{"formula": "rhombohedral Ra2AsI", "sg": "No. 166", "case": "neutral native I interstitial (I_{i}), 28-site supercell", "xc": "DFT-PBEsol", "remark": "doubtful: differences from other cells or methods may come from unequal k-meshes, smearings or other settings", "maximum spin magnetic moment on a single atom [μ_B]": 0.484}
{"formula": "tetragonal Ba5AuAg4", "sg": "No. 123", "xc": "DFT-PBEsol", "volume [A^3/atom]": 31.6}
{"formula": "hexagonal dinickel germanide", "sg": "No. 194", "case": "Pb-on-Ge substitution (PbGe), substituted fraction x = 1/12", "xc": "DFT (r2SCAN)", "a-axis lattice constant [Å]": 4.012, "lattice constant c [Å]": 5.069, "average distance from the impurity site to the 11 nearest atoms [Å]": 2.629, "volume change per atom [%]": 2.369}
{"formula": "monoclinic silver chromium thiophosphate", "sg": "No. 13", "case": "2D sheet, 2 monolayers", "xc": "DFT (r2SCAN)", "remark": "not the ground state", "net magnetic moment μ [Bohr magnetons per atom]": 0.30}
{"formula": "orthorhombic FeGeOS", "sg": "No. 19", "case": "(010)-oriented surface, film 3.6 angstroms in thickness", "xc": "DFT (LDA)", "remark": "doubtful: the gap is so narrow that the bands may be crossed or inverted", "theoretical direct band gap [eV]": 0.325}
{"formula": "cubic TiPdZnAl", "sg": "No. 216", "xc": "r²SCAN+SOC", "electronic DOS in a window of about ±0.2 eV centered on the Fermi energy [states/eV per atom]": 0.467, "average electron speed at the Fermi level [10⁵ m/s]": 4.325}
{"formula": "triclinic Ba3NiRu2Ir3Sb5As", "sg": "No. 1", "xc": "DFT-PBEsol", "electronic DOS in a window of about ±0.4 eV centered on the Fermi energy [states/eV per atom]": 0.605, "excess enthalpy over a mechanical mixture of F222 Ba3NiRu2Ir3As6 and F222 Ba3NiRu2Ir3Sb6 [meV/atom]": 4.419}
{"formula": "cubic MgPtIn", "sg": "No. 216", "case": "(110)-oriented surface, film 6.7 angstroms in thickness", "xc": "r²SCAN+SOC", "remark": "doubtful", "electronic DOS in a window of about ±0.2 eV centered on the Fermi energy [states/eV per atom]": 0.470}
{"formula": "orthorhombic YMoN3", "sg": "No. 26", "case": "(010)-oriented surface, film 11.8 angstroms in thickness", "xc": "mTASK", "E_vac − E_VBM [eV]": 4.69}
{"formula": "hexagonal Ru2Co", "sg": "No. 187", "xc": "DFT (r2SCAN)", "a-axis lattice constant [Å]": 2.662, "lattice constant c [Å]": 12.44, "crystal density [g/cm3]": 11.36, "nearest-neighbor distance averaged over all atoms [Å]": 2.569, "minimum nearest-neighbour distance [Å]": 2.549}
{"formula": "Au2Sb", "sg": "P63/mmc", "xc": "rVV10", "theoretical bandgap [eV]": 0.00}
{"formula": "hexagonal Mg3Y3Zn2Al", "sg": "No. 189", "case": "(10-10)-oriented surface, film 19.7 angstroms in thickness", "xc": "DFT (LDA)", "electronic DOS in a window of about ±0.2 eV centered on the Fermi energy [states/eV per atom]": 0.770}
{"formula": "trigonal Pt2AuZn7", "sg": "No. 156", "case": "Co-on-Pt substitution (CoPt) (8-fold site), substituted fraction x = 1/6", "xc": "DFT (r2SCAN)", "remark": "doubtful", "ΔE_sub [eV]": 2.59}
{"formula": "rhombohedral Pt4Ag", "sg": "No. 166", "case": "(0001)-oriented surface, film 11.6 angstroms in thickness", "xc": "DFT (r2SCAN)", "nearest-neighbor distance averaged over all atoms [Å]": 2.772, "extent of the slab's atomic coordinates along the surface normal [Å]": 9.408, "minimum nearest-neighbour distance [Å]": 2.772}
{"formula": "rhombohedral Ti2Nb2C3N", "sg": "No. 166", "case": "(11-20)-oriented surface, film 6.2 angstroms in thickness", "xc": "r²SCAN+SOC", "electronic DOS in a window of about ±0.2 eV centered on the Fermi energy [states/eV per atom]": 0.456}
{"formula": "SrPt3", "sg": "R-3m", "case": "neutral Pt vacancy (site 1 of 3), 36-atom cell", "xc": "DFT-PBEsol", "electronic DOS in a window of about ±0.4 eV centered on the Fermi energy [states/eV per atom]": 0.602}
{"formula": "VIr8", "case": "(110) film, about 11 Å thick ({100} on the underlying cubic axes), with Co for the outermost Ir", "xc": "DFT-PBEsol", "net magnetic moment μ [Bohr magnetons per atom]": 0.50}
{"formula": "tetragonal ScPd14Zn", "sg": "No. 123", "case": "neutral Pd vacancy (VPd) (site 5 of 5), 32-site supercell", "xc": "r²SCAN+SOC", "electronic DOS in a window of about ±0.4 eV centered on the Fermi energy [states/eV per atom]": 0.995}
{"formula": "orthorhombic tantalum dioxide fluoride", "sg": "No. 74", "xc": "hybrid DFT (HSE06)", "theoretical bandgap [eV]": 4.03, "lab value": "TaO2F (Pm-3m): optical gap 4.1 eV (powder, diffuse reflectance)"}
{"formula": "MgHfZrPd", "sg": "P4mm", "case": "(110) surface, 13.8 Å film", "xc": "hybrid DFT (HSE06)", "electronic DOS in a window of about ±0.2 eV centered on the Fermi energy [states/eV per atom]": 0.629}
{"formula": "orthorhombic Na3NpO4", "sg": "No. 69", "case": "F-on-O substitution (FO) (site 2 of 3), substituted fraction x = 1/16", "xc": "DFT-PBEsol", "net spin magnetization integrated over the cell [μ_B]": 9, "maximum spin magnetic moment on a single atom [μ_B]": 1.913}
{"formula": "3R beta-CuCNS", "sg": "No. 160", "case": "Sb-on-S substitution (SbS), substituted fraction x = 1/8", "xc": "DFT (r2SCAN)", "theoretical widest DOS gap near the Fermi level EF [eV]": 1.773, "theoretical E_LUMO − E_HOMO [eV]": 0.000, "lab value": "undoped CuCNS (beta, hexagonal (rhombohedral), R3m): band gap 3.6 eV (powder, UV-visible absorption)"}
{"formula": "tetragonal Mg2La3In", "sg": "No. 123", "xc": "DFT (r2SCAN)", "volume [A^3/atom]": 31.4}
{"formula": "monoclinic La2Ir2Ni", "sg": "No. 12", "case": "neutral H at an interstitial site (H_{i}), 30-atom simulation cell, with respect to the elemental phases", "xc": "DFT (r2SCAN)", "defect formation enthalpy ΔHf [eV]": -0.25}
{"formula": "monoclinic Ta7Se12", "sg": "No. 12", "case": "2D sheet, 2 monolayers", "xc": "HSE06+D3(BJ)", "theoretical bandgap [eV]": 0.00}
{"formula": "cubic RhAsTe", "sg": "No. 198", "case": "(001)-oriented surface, film 6.2 angstroms in thickness", "xc": "DFT (r2SCAN)", "theoretical bandgap [eV]": 0.46}
{"formula": "BaCuCrTe3", "sg": "P21/m", "case": "neutral Te interstitial, 24-atom cell", "xc": "r²SCAN+rVV10", "net spin magnetization integrated over the cell [μ_B]": 12, "maximum spin magnetic moment on a single atom [μ_B]": 3.360}
{"formula": "orthorhombic Pb5SnSe6", "sg": "No. 38", "xc": "r²SCAN+rVV10", "CBM effective mass [m₀]": 0.19}
{"formula": "tetragonal Ba2Ag", "sg": "No. 139", "xc": "DFT-PBEsol", "lowest zone-center optical phonon frequency (negative if imaginary) [1/cm]": 54.84}
{"formula": "rhombohedral Cr2TaNbC4", "sg": "No. 166", "xc": "r²SCAN+rVV10", "electronic DOS in a window of about ±0.2 eV centered on the Fermi energy [states/eV per atom]": 0.368, "spin polarization around the Fermi energy [%]": 32.78, "maximum spin magnetic moment on a single atom [μ_B]": 2.251}
{"formula": "cubic potassium metaniobate", "xc": "DFT (LDA)", "K0 [GPa]": 209, "lab value": "KNbO3 (Amm2): bulk modulus 142 GPa (high-pressure X-ray diffraction)"}
{"formula": "GeSbTe3", "sg": "R3m", "case": "sheet, 1 layer", "xc": "r²SCAN+rVV10", "remark": "doubtful", "work function φ [eV]": 4.95}